Within revTPSS, Hf2Sn3Se10 [P-3m1] is found to have a theoretical direct band gap of 1.015 eV. Co2Pt2Cu3 [C2/m] (+1.5% biaxial strain in the (001) plane) was studied in r2SCAN meta-GGA, where its electronic DOS in a window of about ±0.2 eV centered on the Fermi energy equals 0.630 states/eV per atom, its spin polarization P close to the Fermi level equals -50.82 % and its largest single-site spin moment (m_max) equals 2.003 Bohr magnetons. CrRh₂Te₄ [C2/m] ((100) biaxial strain, ε = -3%) was studied in BEEF-vdW, where its net magnetization equals 0.39 μB per atom. Within v2-sregTM, layered perovskite Sr₂MoO₄ [I4/mmm] (strained +1.2% in shear between [110] and [001]) is found to have an electronic DOS in a window of about ±0.2 eV centered on the Fermi energy of 0.361 states/eV per atom. Within r2SCAN meta-GGA, L12 ScIr₃ is found to have a theoretical band gap Eg of 0.00 eV. Sc₃NiCu₂Al₃ [P-62m] was studied in r2SCAN meta-GGA, where its electronic DOS in a window of about ±0.2 eV centered on the Fermi energy equals 0.505 states/eV per atom. Within HISS+SOC, WMo₁₅ [Pm-3m] is found to have a volume per atom of 15.4 Å3/atom. Within HSE06+D3, C26H16Te2 [P21/c] is found to have a volume per atom of 11.2 Å3/atom. When ZrFe2 (Fd-3m) is measured, the formation enthalpy is -75 kJ/mol. Within PET-OMat-S (machine-learned potential), C15 ZrFe₂ [Fd-3m] is found to have an E_f of -0.29 eV/atom. CaMgTi2O6 [Pmn21] was studied in B1WC, where its theoretical direct band gap equals 3.887 eV. Fe₆Co [R-3m] (at 1.5 GPa) was studied in DFT (PBEsol), where its lattice parameter along the a axis equals 3.948 Å, its unit-cell edge length c equals 16.94 Å, its density ρ equals 8.586 g cm⁻³ and its average nearest-neighbor distance equals 2.413 Å. VGe2 [Pnma] was studied in r2SCAN meta-GGA, where its volume per atom equals 15.2 Å3/atom. Within HLE17, Ag₂CdSiS₃Te [Cm] is found to have a me* of 0.23 m0. Within PET-MAD-S 1.6 (machine-learned potential), Pb₄CdTe₅ [P-6m2] (remark: without LO-TO splitting) is found to have a highest-frequency Γ mode without LO–TO splitting of 134 cm^-1. AgNa₄Cl₅ [Immm] (constrained to the KNa₄Cl₅ lattice) was studied in PET-OMAD-S+D3(BJ) (machine-learned potential), where its B0 equals 22 GPa. Within HISS, Th₂NAsO [Cm] is found to have a theoretical band gap Eg of 1.61 eV. CaZrP₂O₈ [C2/m] was studied in SevenNet-0 (machine-learned potential), where its B0 equals 58 GPa. In₃Ag₂Co₂Sb₃ [P3m1] was studied in SCAN (remark: doubtful: it includes the strain energy of another functional's geometry), where its E_f equals 0.02 eV/atom. Within DFT (PBEsol), Ir₇Ni [Fm-3m] (+1.5% strain applied along the [110] axis) is found to have a theoretical band gap Eg of 0.00 eV. B2AsBi [R3m] was studied in BEEF-vdW, where its volume per atom equals 17.6 Å3/atom. Within PET-OMat-S (machine-learned potential), Sc₄AuAg₂Cd [R-3m] (+3% strain applied along the [0001] axis) is found to have a strain energy of 6.193 meV/atom and a longitudinal stress in uniaxial tension (+) or compression (−) of 3.101 GPa. Within HSEsol, Co6Ga2Al [C2/m] is found to have a net magnetization of 1.14 μB per atom. Within HSE06 hybrid DFT, Li₂HPSe₄ [P1] is found to have a volume per atom of 22.2 Å3/atom. Fe₂Ni [Immm] (biaxially strained by +2% in the (010) plane, cell otherwise fixed) was studied in DFT (PBEsol), where its electronic DOS in a window of about ±0.2 eV centered on the Fermi energy equals 0.821 states/eV per atom, its average band velocity magnitude at EF equals 3.149 10⁵ m/s, its spin polarization P close to the Fermi level equals -59.76 %, its largest single-site spin moment (m_max) equals 2.638 Bohr magnetons, its strain energy equals 10.76 meV/atom and its average of the two in-plane principal stresses (tension taken as positive) equals 7.454 GPa. Within SCAN, Rb3RhO4 [I4/mmm] (remark: doubtful: it includes the strain energy of another functional's geometry) is found to have an E_f of -1.20 eV/atom. Within PET-OMat-S (machine-learned potential), SrZrWO₆ [P312] is found to have a B0 of 90 GPa. Within r2SCAN+D3(BJ), WTiS₄ [P-6m2] is found to have a volume per atom of 18.5 Å3/atom. Within HSE06 hybrid DFT, HfTiN [P4/nmm] is found to have a volume per atom of 13.6 Å3/atom. Nb₂ZrS₄Te₂ [P-3m1] was studied in PBEsol+DMFT, where its highest long-lived on-site d-electron moment in the paramagnetic (PM) phase equals 0.264 Bohr magnetons, its largest unscreened (instantaneous) d-shell local moment equals 1.740 Bohr magnetons and its QP mass enhancement equals 1.152. Experiment gives C6H4ClN3 (Fdd2) a volume of 11.94 Å³/atom (293 K, diffraction). Within rVV10, C₆H₄ClN₃ [Fdd2] is found to have a volume per atom of 11.2 Å3/atom. Ta₂MnS₂Se₄ [P3m1] (magnetic moments reversed on every other (10-10) plane) was studied in r2SCAN+rVV10 (remark: doubtful: it includes the strain energy of another functional's geometry), where its total energy relative to the ferromagnetically initialized calculation equals -217.0 meV per Mn atom. Ti2Fe2RhPtAl2 [P-4m2] was studied in PET-OMat-S (machine-learned potential) (remark: without LO-TO splitting), where its highest-frequency Γ mode without LO–TO splitting equals 402 cm^-1.